Calculations on Ti6TeSe5 [No. 35] with MACE-MPA-0 (machine-learned potential) (remark: doubtful: it includes the strain energy of another functional's geometry) yield a ΔHf of -0.99 eV per atom.
With WC, we obtain for TiHfS4 [No. 74] (remark: doubtful: it includes the strain energy of another functional's geometry) a ΔHf of -1.46 eV per atom.
Calculations on Cu2Sr2GeSi [No. 99] with r2SCAN meta-GGA yield an a-axis lattice constant of 4.333 angstrom, a unit-cell edge length c of 7.054 angstrom, a theoretical density of 5.053 g/cc, an average nearest-neighbor distance of 2.697 angstrom and an average bond length from Cu to its 4 closest atoms of 2.502 angstrom.
Calculations on a W atom occupying a Ti lattice site in D019 InTi3 [No. 194] (1 of 18 replaced) with r2SCAN meta-GGA yield an a-axis lattice constant of 5.919 angstrom, a unit-cell edge length c of 4.754 angstrom, an average distance from the impurity site to the 12 nearest atoms of 2.920 angstrom and a change in cell volume per atom of -0.651 %.
Calculations on a P atom occupying an O lattice site in In2BaO4 [No. 141] (1 of 16 replaced) with WC yield a total spin magnetic moment of the cell of 1 μB and a maximum spin magnetic moment on a single atom of 0.599 μB.
With r2SCAN meta-GGA, we obtain for GaFe4Ti5(101) [No. 123] (film thickness 11.5 Å) a γ_surf of 2.73 J/m^2.
Calculations on a Zn atom occupying a Cd lattice site in HgCd2S2Te [No. 119] (1 of 10 replaced) with r2SCAN meta-GGA yield an a-axis lattice constant of 4.332 angstrom, a unit-cell edge length c of 18.02 angstrom, an average distance from the impurity site to the 4 nearest atoms of 2.505 angstrom and a change in cell volume per atom of -1.570 %.
With PET-MAD-S 1.6 (machine-learned potential), we obtain for a neutral La-site vacancy (15-fold site) in PdLa3 [No. 63] (24-atom supercell, Pd-rich conditions) a defect formation enthalpy ΔHf of 1.32 eV.
Calculations on a neutral Te-site vacancy (6-fold site) in a sheet of ScTe3 (32-atom simulation cell) with DFT-LDA yield a density of electronic states g(E) within roughly 0.4 eV on either side of the Fermi level of 0.301 states/eV per atom.
Calculations on TaIrNi4 [F-43m] with SevenNet-l3i5 (machine-learned potential) yield a shear modulus (VRH average) of 80.01 GPa, an aggregate Young's modulus Y (VRH) of 218.6 GPa, an elastic stiffness constant C11 of 349.5 GPa, an elastic stiffness constant C12 of 234.1 GPa, an elastic stiffness constant C44 of 99.57 GPa and an ω_max(Γ) of the simulation cell of 414.4 1/cm.
Calculations on LaSO(110) [No. 64] (film thickness 10.7 Å) with PBEsol+D3(BJ) yield a CBM depth below vacuum of 1.69 eV.
Calculations on a Si atom occupying a Ge lattice site (site 1 of 3) in AlNi3La2Ge4 [No. 21] (1 of 12 replaced) with DFT-LDA yield a density of electronic states g(E) within roughly 0.4 eV on either side of the Fermi level of 0.426 states/eV per atom.
With DFT (PBEsol), we obtain for an O atom occupying a F lattice site (next to 1 Co and 2 Mg) in CoMgF4 [No. 65] (6.25% O doping, +1% biaxial strain in the (001) plane ({001} in the parent tetragonal cell)) a total spin magnetic moment of the cell of 13 μB.
Measurements on InSb (F-43m) find a volume of 33.85 Å³/atom (diffraction). With SevenNet-0 (machine-learned potential), we obtain for rock-salt InSb [No. 225] a volume of 28.9 A^3/atom.
With WC, we obtain for In2RbCsBr4 [No. 5] (remark: doubtful: it includes the strain energy of another functional's geometry) an energy of mixing ΔE_mix (reference states: CsInBr2 and RbInBr2, both in space group C2/c) of 4.073 meV/atom.
Calculations on NbV7B8 [C2] with PET-OMat-S (machine-learned potential) yield a volume of 9.5 A^3/atom.
Calculations on a neutral Ni-site vacancy in Heusler CuNi2Sb (32-atom cell, μi = μi(pure element)) with r2SCAN meta-GGA yield a defect formation enthalpy ΔHf of -0.10 eV.
Calculations on Sn substituting for Si (9-fold site) in BaRh6Si4 [P-6m2] (8.33% Sn) with r2SCAN meta-GGA yield an a-axis lattice constant of 7.157 angstrom, a unit-cell edge length c of 3.831 angstrom, an average distance from the impurity site to the 9 nearest atoms of 2.611 angstrom and a change in cell volume per atom of 2.327 %.
Calculations on a Pb atom occupying a Bi lattice site (5-fold site) in BiAt [No. 12] (1 of 12 replaced) with rVV10 (remark: doubtful) yield a total spin magnetic moment of the cell of 0.496 μB and a maximum spin magnetic moment on a single atom of 0.123 μB.
Calculations on CuRuSr2O6 [No. 87] with DFT (PBEsol) yield a speed of sound (shear waves, polycrystal) of 2.918 km s⁻¹ and an elastic Debye temperature θD of 426.8 K.
Calculations on SnVS4 [No. 13] with DFT-LDA yield a density of electronic states g(E) within roughly 0.4 eV on either side of the Fermi level of 0.473 states/eV per atom, a spin polarisation near the Fermi level of 40.88 % and a maximum spin magnetic moment on a single atom of 0.875 μB.
Calculations on the (100) surface of CuCd2InS4 [I-42m] (11.3 Å film) with PET-OMat-S (machine-learned potential) yield a γ_surf of 0.80 J/m^2.
In experiments on TaYN2O (alloy, Pnma), the band gap is 2.1 eV (diffuse reflectance). With HSEsol, we obtain for TaYN2O [No. 26] a computed minimum direct band gap of 3.741 eV and a hole conductivity effective mass (directional harmonic mean) of 0.858 m_e.
With BEEF-vdW, we obtain for LaCePt8In2 [P-4m2] a density of electronic states g(E) within roughly 0.4 eV on either side of the Fermi level of 1.149 states/eV per atom.